DFT results

Q: What does PBEsol+U give for RbNiO6I (P312) (at 6 GPa)?
A: The theoretical bandgap energy is 1.8 eV.

Task: estimate the LAK result for TiPt2S2Se4 (P-3m1, #164) ((0001) biaxial strain, ε = -2%) (remark: doubtful: the gap is so narrow that the bands may be crossed or inverted).
Answer: theoretical bandgap energy 0.1 eV

Q: What does HSE12 give for BaCu2O2 (I4_1/amd, #141)?
A: The theoretical bandgap energy is 3.1 eV.

Task: estimate the r²SCAN result for C3S2 (carbon subsulfide) (Cmce, #64).
Answer: theoretical bandgap energy 2.0 eV

Task: estimate the LDA result for Sr4Sn3Si (Pmm2).
Answer: theoretical bandgap energy 0.0 eV

Q: What does SCAN0 give for CO2 (carbon dioxide) (Pbcn, #60) (at 0.5 GPa)?
A: The theoretical bandgap energy is 9.4 eV.

Q: What does HSE06 give for SnGe3Se2Te2 (R3m, #160) ([1-100] axis strained uniaxially by -0.75%)?
A: The theoretical bandgap energy is 0.6 eV.

Task: estimate the mBEEF result for BeCd2Te2Se (Cm, #8).
Answer: theoretical bandgap energy 1.3 eV

Task: estimate the MGGAC result for AgAuZnSiS4 (I-4, #82) ((001) biaxial strain, ε = +1%).
Answer: theoretical bandgap energy 1.7 eV

Q: What does r²SCAN give for NiPt3Si8 (Pm-3m, #221) (under biaxial strain of +2.4% in the (110) plane, other dimensions fixed)?
A: The theoretical bandgap energy is 0.0 eV.

Task: estimate the r²SCAN result for ReFe (C2/m, #12).
Answer: theoretical bandgap energy 0.0 eV

Task: estimate the HSE06@PBE result for AlGa2N3 (Cmc2_1, #36).
Answer: theoretical bandgap energy 4.0 eV
When AlGa2N3 (alloy, P63mc) is measured, the band gap is 4.09 eV (film, photoluminescence peak).

Task: estimate the DSH result for tetragonal zinc orthotitanate.
Answer: theoretical bandgap energy 5.4 eV
Experimentally, Zn2TiO4 (cubic inverse spinel, Fd-3m) has an optical gap of 3.56 eV (direct Tauc plot, phase assigned within multiphase powder, diffuse reflectance Tauc plot).

Task: estimate the HISS result for Pb2Bi2S3Po2 (P-3m1, #164).
Answer: theoretical bandgap energy 0.8 eV

Q: What does LDA give for n-butane (C4H10) ((001) biaxial strain, ε = -3.6%)?
A: The theoretical bandgap energy is 6.5 eV.

Task: estimate the HSE06 result for BeMn3Te4 (P-4m2) (+2.25% uniaxial strain along [110]).
Answer: theoretical bandgap energy 2.5 eV

Q: What does GGA-PBEsol give for TiCo2Al (Fm-3m, #225) (using the TiPt2Al cell parameters)?
A: The theoretical bandgap energy is 0.0 eV.

Q: What does HSE12s give for Hf3Sn (Cmcm, #63)?
A: The theoretical bandgap energy is 0.0 eV.

Q: What does r²SCAN give for TiMnSb (P4/nmm, #129) (+3.38% [001]/[100] shear strain)?
A: The theoretical bandgap energy is 0.0 eV.

Q: What does WC give for AgPt (P4/mmm, #123)?
A: The theoretical bandgap energy is 0.0 eV.

Q: What does HSE06 give for Ga7PAs2Sb4 (R3m)?
A: The theoretical bandgap energy is 0.0 eV.

Q: What does HSE12 give for rocksalt calcium oxide ((110) biaxial strain, ε = -3.6%)?
A: The theoretical bandgap energy is 5.6 eV.
As measured, unstrained CaO (Fm-3m) has a band gap of 7.0 eV.

Q: What does HSEsol give for SrLaPt2P2 (P-3m1, #164) ((0001) biaxial strain, ε = +2%)?
A: The theoretical bandgap energy is 0.0 eV.

Task: estimate the r²SCAN result for CTe2 (carbon ditelluride) (P4_2/mnm, #136) (at 4 GPa).
Answer: theoretical bandgap energy 0.0 eV

Task: estimate the r2SCAN+D3(BJ) result for Hf2SnS4Te2 (P3m1) (-2.4% biaxial strain in the (0001) plane, other dimensions held).
Answer: theoretical bandgap energy 0.0 eV

Q: What does r²SCAN give for Ti2ZnN (P6_3/mmc, #194) (under biaxial strain of +2% in the (0001) plane, other dimensions fixed)?
A: The theoretical bandgap energy is 0.0 eV.

Q: What does QSGW give for BaLiBi (P63/mmc) (+5.4% shear strain between [0001] and [1-100])?
A: The theoretical bandgap energy is 1.1 eV.

Task: estimate the rev-vdW-DF2 result for As2O5 (arsenic pentoxide) (P6_3/mmc, #194).
Answer: theoretical bandgap energy 1.4 eV

Q: What does HSE06 give for WOBr2I2 (P-1, #2)?
A: The theoretical bandgap energy is 0.3 eV.

Q: What does revPBE0 give for SrAu2GeO4 (I222, #23) ([010] axis strained uniaxially by -2%)?
A: The theoretical bandgap energy is 2.1 eV.

Task: estimate the DD-r2SCANH result for Zn3SnHg2S6 (P1, #1) ([100] axis strained uniaxially by -1.2%).
Answer: theoretical bandgap energy 1.6 eV

Task: estimate the HSE06 result for La3YAu4Ge4 (C2/m, #12).
Answer: theoretical bandgap energy 0.0 eV